According to r2SCAN meta-GGA, Sc₂Ga₂Al₅ (P4/mmm) has a density of 3.87 g/cm³, an energy above competing phases of 26 meV/atom, a cohesive energy of 3.94 eV/atom and a states at Fermi level of 0.34 per eV per atom.
At the r2SCAN meta-GGA level, the (210) Lu₂MgO₄ surface (Fd3̄m) shows a surface energy of 1.46 J/m2.
According to r²SCAN+rVV10, the (111) ordered CdSnSb₁.₅As₀.₅ surface (C2) has a surface energy of 0.54 J/m2.
At the r²SCAN+U level, Mn3Nb8O16 (Pmna) shows a bulk modulus of 139 GPa.
At the r2SCAN meta-GGA level, the (0001) Tl₃Hf₇TaSb₄S₂₄ surface (P312) (remark: may be polar) shows a surface energy of 0.16 J/m2.
At the r2SCAN meta-GGA level, the (301) LiPt₅Cu₃ surface (Pmmm) shows a surface energy of 1.52 J/m2.
At the HSE06 hybrid DFT level, EuCu₈Cd₃Ge₄Te₄Se₁₂ (Pm) shows a calculated band gap of 0.73 eV.
According to r²SCAN+U, Sm₂NiMnO₆ (P2₁/c) (remark: 4f moments left out) has a largest atomic moment of 2.72 μB, a magnetisation of 0.52 T and a lead of parallel spins over the best other order of 21 meV per magnetic atom. Measurements on it find a saturation moment per atom of 0.556 μB (polycrystal, SQUID-VSM at 5 K).
At the r2SCAN meta-GGA level, FeCo₁₁ (P6̄2m) shows a density of 9.08 g/cm³, an energy above competing phases of 74 meV/atom, a cohesive energy of 4.68 eV/atom and a states at Fermi level of 0.77 per eV per atom.
According to HSE06 (on a learned potential's structures, which DFT didn't relax again where its forces were small, with any size correction from that potential's own relaxations, and in HSE06's lattice), LiFeO₂ (Pnma) (ion: Li, by: vacancy, directions: 1) has a migration barrier for Li by vacancies along the easiest path, by HSE06 of 0.56 eV.
According to r2SCAN meta-GGA, pseudobrookite-type Sc₂TiO₅ has a volume of 12.5 Å³/atom.
At the learned potential, on a structure that it relaxed and DFT didn't level, the (110) Ti₅Te₄ surface (I4/m) shows an adsorption energy of Cl by a learned potential, on a structure that it relaxed and DFT didn't of -1.44 eV.
According to r2SCAN meta-GGA, HfZrO2Se2 (P21) has an energy of formation of -2.62 eV/atom.
According to HSE06 hybrid DFT, SrHgCd2GeS6 (Cc) has a net moment of 0.00 μB/atom.
At the HSE06 with spin-orbit coupling level, AgAu₂TaTe₄ (P4̄2m) shows an excess of the least direct gap over the band gap by HSE06 with spin-orbit coupling of 0.44 eV and a narrowing of HSE06's band gap by spin-orbit coupling of 0.13 eV.
At the HSE06 hybrid DFT level, MgSO₄ (I4₁/amd) shows a calculated least direct gap of 7.94 eV.
At the r2SCAN meta-GGA level, ordered TiTa₉Hg₁.₅Cd₀.₅ (P4mm) shows a shear modulus of 58 GPa and a Young's modulus of 154 GPa.
According to an estimate of Ce³⁺'s light (r²SCAN+U ΔSCF and a learned potential's force constants, scaled to measurement), Cs3Y2I9 (C2/c) has an estimated energy of Ce³⁺'s 5d-4f emission of 2.64 eV.
According to r2SCAN meta-GGA, the (100) surface of TaVO4 (I41md) has an adsorption energy of whole H2 in r2SCAN of -0.22 eV.
According to r2SCAN meta-GGA, Hf₉N₈Te₈ (Pmm2) has a bulk modulus of 44 GPa.
According to the study of a molecule's splitting in DFT (r²SCAN, on a path from the gas that only a learned potential relaxed), the (112) NaYSnO₄ surface (Pnma) (remark: on (112)) has a barrier to splitting gaseous H2 in r2SCAN of 0 eV.
According to r2SCAN meta-GGA, CuAlO2 (I-4m2) has a volume of 12.5 Å³/atom. Experiment gives CuAlO2 (R-3m) a volume of 10.04 Å³/atom (diffraction).
At the r²SCAN+rVV10 level, Hg₆GeS₈ (P4̄2m) shows a density of 6.76 g/cm³, an energy above competing phases of 34 meV/atom and a cohesive energy of 2.45 eV/atom.
At the the study of doping limits (r²SCAN, against HSE06's band edges) level, BeGeP2 (I-42d) shows a n-type doping limit below the conduction-band bottom of -0.20 eV, a p-type doping limit above the valence-band top of -0.16 eV and a lower doping limit of -0.20 eV.
According to DFT (PBEsol), Ti₁₃Ir₄Pd₁₅N₆ (Pm3̄m) has a bulk modulus of 233 GPa.
According to r2SCAN meta-GGA, the (114) surface of W3IrB3 (Cmcm) has a work function of 4.95 eV.
At the r2SCAN meta-GGA level, CoNi (R-3m) shows a density of 9.21 g/cm³, an energy above competing phases of 47 meV/atom, a cohesive energy of 4.64 eV/atom and a states at Fermi level of 1.19 per eV per atom.
At the r2SCAN meta-GGA level, the (011) orthorhombic CoP surface (slab: large) shows an adsorption energy of H by r2SCAN of -0.20 eV, an adsorption energy of S by r2SCAN of -0.46 eV and an adsorption energy of H less that of S by r2SCAN of 0.25 eV.
According to RPBE, the (001) Ni₃Pd₂Au surface (P1̄) (remark: on the first side of (001), next to Au and Pd) has a barrier to splitting gaseous CO in RPBE of 2.69 eV, a barrier to splitting adsorbed CO in RPBE of 3.96 eV, a transition-state energy for splitting CO in RPBE of 2.69 eV and an energy of CO's fragments side by side in RPBE of 2.41 eV.
At the r2SCAN meta-GGA level, the (011̄2) CsScSe₂ surface (R3m) shows a surface energy of 0.32 J/m2.
According to r²SCAN+rVV10, Pb₈Bi₉Te₉ (Amm2) (spin polarization neglected) has a volume of 34.4 Å³/atom.
At the PET-MAD corrected by r²SCAN+rVV10, by classical dynamics level, AgTa₂S₄ (P6₃/mmc) (element: Ag, temperature: 600, vacancies: 0) shows a log tracer diffusion coefficient of Ag (or its upper limit) at 600 K in the perfect crystal of -4.87 log₁₀ of cm²/s and an activation energy of Ag's diffusion in the perfect crystal, in dynamics under a potential corrected by DFT of 0.21 eV.